DFT results

When zinc-blende BeSe (at 12 GPa) is calculated with DFT (PBEsol) (remark: without LO-TO splitting), the highest zone-center phonon is 599 cm⁻¹. When BeSe (F-43m) is measured, the highest zone-centre phonon is 501 cm⁻¹ (film, Raman scattering).
When cuprite (Cu$_2$O) (-0.5% biaxial strain in the (001) plane) is calculated with WC, the hole mass (harmonic mean over directions) is 0.375 m_e, the energy relative to the unstrained cell is 0.128 meV/atom and the mean in-plane stress, positive in tension is -0.207 GPa. Experimentally, unstrained Cu2O (cuprite, Pn-3m) has a hole mass of 0.58 m_e.